Computed values

At the PET-OMat-S (machine-learned potential) level, CuNi$_2$Co [I$\bar{4}$m2, #119] shows a softest optical mode frequency at q = 0 (negative if unstable) of 198.7 cm^-1. At the PBE level, HfSn$_2$GeN$_4$ [Cm, #8] (+0.75% strain applied along the [100] axis) shows a volume per atom of 15.9 Å3/atom. At the PET-OMAD-S+D3(BJ) (machine-learned potential) level, GaB$_5$N$_4$P$_2$ [Cm, #8] shows a volume per atom of 12.2 Å3/atom. According to PBEsol, SiGe [R3m, #160] has a hole effective mass (harmonic mean over directions) of 0.175 m₀. At the optB88-vdW level, In$_3$AlP$_4$ [P$\bar{4}$3m, #215] (ε = +2% along [110], all other strain components zero) shows a hole effective mass (harmonic mean over directions) of 0.239 m₀. At the PBE+D3(BJ) level, CuO (copper monoxide) [P6$_3$/mmc, #194] (external pressure of 2 GPa) (remark: doubtful) shows a DOS near E$_F$ (about ±0.4 eV) of 0.942 states/eV per atom. According to PBE, HfGeO$_4$ (hafnium germanate) [I$\bar{4}$m2, #119] has a hole effective mass (harmonic mean over directions) of 4.137 m₀, a Hill-averaged shear modulus G$_H$ of 59.50 GPa, a Young's modulus (Voigt–Reuss–Hill average) of 160.4 GPa, a single-crystal elastic constant C11 of 308.6 GPa and a single-crystal elastic constant C12 of 94.71 GPa. In the lab, unstrained Pd3Fe (Pm-3m) shows a saturation moment per atom of 1.147 μB (experimental moment per unit cell). At the PW91 level, L12 Pd3Fe [Pm-3m] (-1.2% biaxial strain in the (001) plane) shows a net spin moment of 1.05 μB/atom. At the PBEsol level, Si$_2$CGe [Cm, #8] shows a cell length a of 12.93 angstrom, a b-axis lattice constant of 3.442 angstrom, a c of 8.473 angstrom, a density ρ of 3.881 g/cm^3, a mean nearest-neighbor separation of 2.034 angstrom and a conventional unit cell angle β of 106.5 deg. At the MACE-MPA-0 (machine-learned potential) level, NiCoSi$_4$ [R$\bar{3}$m, #166] (+2% strain applied along the [11$\bar{2}$0] axis) shows a volume per atom of 13.3 Å3/atom. At the PBEsol level, HfGeSiO$_6$ [P2, #3] (remark: doubtful) shows a hole effective mass (harmonic mean over directions) of 2.529 m₀. At the r2SCAN level, CuRbH$_2$O$_2$ [C2, #5] (remark: doubtful) shows a hole effective mass (harmonic mean over directions) of 6.233 m₀. As measured, Na (Im-3m) has a C44 of 4.34 GPa (bcc, single crystal, 299 K, adiabatic) and a Poisson's ratio of 0.32 (polycrystal). At the PBEsol level, Na [Im-3m] shows a single-crystal elastic constant C44 of 6.47 GPa and a VRH Poisson's ratio of 0.338. According to r2SCAN, MoZrN$_2$ [P$\bar{3}$m1, #164] has a formation enthalpy of -0.98 eV atom⁻¹. According to LDA, InScY$_2$Ba$_4$Se$_{10}$ [Cm, #8] has an average electron effective mass of 0.43 m₀. According to PBE+U, CsBaVO3 [Cmce, No. 64] has a maximum spin magnetic moment on a single atom of 1.810 μ_B. In experiments on WO3 (P21/c), the smallest direct gap is 3.5 eV (direct optical gap, photoelectrochemical). According to PW91, tetragonal WO3 [P4/ncc] has a computed minimum vertical band gap of 0.774 eV. At the PBE+D3(BJ) level, Cd3SSeTe [Cc, No. 9] shows an E − E(Cm order, 71% unlike pairs) of -0.600 meV atom⁻¹. At the PBE level, Ta2CN [P4/nmm] (+3% biaxial strain in the (100) plane) shows a c of 9.211 angstrom, a density ρ of 14.05 g/cm^3, a mean nearest-neighbor separation of 2.222 angstrom, a shortest C–X distance (X in the first shell) of 2.209 angstrom, a first-shell C bond distance (max.) of 2.244 angstrom and an ε$_{zz}$ (z normal to the (100) plane) of -2.075 %. At the PBE+SOC level, a nanosheet of GaInTe$_2$ (remark: doubtful) shows an IP of 4.91 eV. According to r2SCAN, Cu$_7$AgO$_4$ [C2/m, #12] (under biaxial strain of +4.5% in the (001) plane) has a computed minimum vertical band gap of 0.650 eV. According to PBE, CuAu-ordered Ga2AsSb [P-4m2] (+1.5% uniaxial strain along [001]) (remark: doubtful) has a mean lateral strain ε$_{lat}$ of -0.371 %. At the r2SCAN level, delta-molybdenum mononitride [P6$_3$mc, #186] (remark: doubtful: the average over energy may be far from the value at the Fermi level itself, and can even change the other way) shows a DOS near E$_F$ (about ±0.4 eV) of 0.365 states/eV per atom. According to SevenNet-0 (machine-learned potential), PbNi2O3 [Cmmm] (at 4 GPa) (remark: doubtful: it relaxed to a cell whose proportions differ from the given one's by over 8%) has a volume per atom of 13.7 Å3/atom.